DFT results

When unstrained As1 Nb1 (I41md) is measured, the volume is 17.39 Å³/atom (diffraction). Within vdW-DF3-opt2, tetragonal As1 Nb1 in I41md (biaxially strained by +2% in the (110) plane) is found to have an atomic volume of 18.0 Å³/atom.